Q: What does r2SCANh give for 10H-SiC in P3m1?
A: The static dielectric constant is 10.
Experimentally, SiC (α, P63mc) has a static permittivity of 9.8 (hexagonal, polytype uncertain).

Q: What does r2SCAN give for HfAl4C4 in P-3m1?
A: The volume is 12 Å³ per atom.

Q: What does HSE06 give for orthorhombic antiperovskite Ba3GeO?
A: The calculated band gap is 0.6 eV.
When it is measured, the band gap is 0.58 eV (orthorhombic inverse perovskite, ceramic, 300 K, diffuse reflectance).

Task: estimate the r2SCAN result for a (101) slab of CsB2PO6 in C2/c.
Answer: surface energy 0.4 J/m²

Q: What does r2SCAN give for BaTi2O5 in C2?
A: The electronic permittivity is 4.89, the lowest optical vibration at Γ is 73 cm⁻¹, the highest vibration at Γ, with the longitudinal shift is 888 cm⁻¹ and the mean frequency of the polar vibrations is 134 cm⁻¹.

Task: estimate the r2SCAN, from the optical spectrum result for Ca2CoH6 in Fm-3m.
Answer: plasma energy of the free electrons 1.80 eV

Q: What does r2SCAN+rVV10 give for InGa2As3 in I-4m2?
A: The shear modulus is 39 GPa and the Young's modulus is 99 GPa.

Task: estimate the HSE06 result for Bi2WO6 in Aea2.
Answer: net magnetic moment 0.0 μB per atom

Task: estimate the r2SCAN result for ordered Sn0.5Si0.5O2 in P21.
Answer: formation energy -2.3 eV per atom

Q: What does r2SCAN give for a (100) slab of NaCl-type PaAs?
A: The work function is 3.2 eV.

Q: What does r2SCAN give for WNiB2 in Pnma?
A: The shear modulus is 169 GPa and the Young's modulus is 432 GPa.

Task: estimate the r2SCAN result for LiSc3Zr4Tc16 in P3m1.
Answer: formation energy -0.3 eV per atom